{"compound": "orthorhombic ordered Ga0.8Al0.2Sb", "space_group": "Imm2", "observed": "Ga0.8Al0.2Sb (alloy, F-43m): band gap 0.94 eV (300 K, cast ingot, p-type 8.6e17 to 2.8e18 cm-3, optical)", "method": "SCAN", "theoretical smallest valence-to-conduction band gap at the same k-point [eV]": 0.286}
{"compound": "tetragonal RhNbO4", "space_group": "I41md", "method": "r²SCAN+rVV10", "theoretical smallest valence-to-conduction band gap at the same k-point [eV]": 1.235}
{"compound": "tetragonal AgCd2GaSe4", "space_group": "I-42m", "observed": "AgCd2GaSe4 (Pmn21): band gap 1.7 eV (293 K, optical absorption edge)", "method": "HSE06 hybrid DFT", "theoretical smallest valence-to-conduction band gap at the same k-point [eV]": 1.403, "reciprocal of the direction-averaged inverse hole effective mass [m₀]": 0.328}
{"compound": "tetragonal ordered Mg0.25Zn0.75O", "space_group": "P-4m2", "observed": "Mg0.25Zn0.75O (alloy, wurtzite, P63mc): band gap 3.8 eV (film, 300 K, optical absorption)", "method": "HSE06 hybrid DFT", "theoretical smallest valence-to-conduction band gap at the same k-point [eV]": 2.930}
{"compound": "zincblende BeSe", "space_group": "F-43m", "system": "(110)-plane biaxial strain: +0.8%", "observed": "unstrained BeSe (zincblende, F-43m): smallest direct gap 5.5 eV (direct gap at zone centre)", "method": "r2SCAN meta-GGA", "theoretical smallest valence-to-conduction band gap at the same k-point [eV]": 4.851}
{"compound": "tetragonal AlB2P2As", "space_group": "I-4m2", "system": "+3% biaxial strain parallel to (100), zero out-of-plane strain", "method": "DFT (PBEsol)", "theoretical smallest valence-to-conduction band gap at the same k-point [eV]": 0.515}
{"compound": "LiNbTeO6", "space_group": "R3", "method": "HSE06 hybrid DFT", "theoretical smallest valence-to-conduction band gap at the same k-point [eV]": 4.260}
{"compound": "K3InBr4", "space_group": "I4/mmm", "method": "GW (G₀W₀@PBEsol)", "theoretical smallest valence-to-conduction band gap at the same k-point [eV]": 3.812}